the study of doping limits (r²SCAN+rVV10, against HSE06's band edges) gives PbCa4S5 [I4/m] a p-type pinning energy relative to the VBM of -0.78 eV and a CBM energy minus n-type Fermi-level pinning energy of 0.93 eV.
RPA, on RPBE's structures predicts that the (101) surface of Ni2B [I4/mcm] (sites: 1) has a ΔE_H* (RPA) of -0.29 eV.
DFT-r2SCAN gives Ru4YCsGe2As2 [P4/mmm] a shear modulus of 40 GPa and an E of 99 GPa.
DFT-r2SCAN gives Pt5Mg3B [P6_3/mcm] a magnetization M of 0.00 μB/atom.
DFT-r2SCAN gives Mn2AsTe [I-42d] a shear modulus of 7 GPa and an E of 19 GPa.
DFT-r2SCAN predicts that SrThPd6 [P4/mmm] has a cell volume per atom of 18.5 A^3/atom.
DFT-r2SCAN predicts that a neutral vacancy on the strontium sublattice (V_Sr) in Be2Ir6Sr2NaB4 [Fddd] has a change in net magnetic moment per vacancy of 0.00 μ_B.
DFT-HSE06 predicts that Al7GaAg4Na4O16 [P1] has a calculated electronic band gap Eg with SOC included of 3.15 eV, a ρ of 4.23 g/cm^3 and a formation energy with respect to competing phases of 22 meV/atom.
DFT-HSE06 predicts that Sr3AlO4F [I4/mcm] has a calculated VBM–CBM gap of 6.03 eV.
DFT-HSE06 predicts that ZnMgO2 [Pmc2_1] has a calculated VBM–CBM gap of 3.86 eV. In the lab, ZnMgO2 (alloy, P63mc) shows a band gap of 4.5 eV (film).
r²SCAN+rVV10 predicts that Mg2HgTe3 [Cmc21] has a formation energy of -0.73 eV per atom.
DFT-r2SCAN gives AlGaLa2N4 [I-4] a bulk modulus of 136 GPa.
DFT-HSE06 predicts that CaSrLi2NaPN4 [P2_1] has a magnetization M of 0.00 μB/atom.
r²SCAN+rVV10 gives W2TeSe3 [P6_3/mmc] a magnetization M of 0.00 μB/atom.
PBEsol ΔSCF, scaled to measurement predicts that Sr3CaZrO6 [R-3c] has an estimated position of the lowest-energy 4f–5d absorption of trivalent cerium of 2.02 eV.
DFT-r2SCAN predicts that WTa7Si16(111) [P222] has an E_surf of 1.99 J m-2.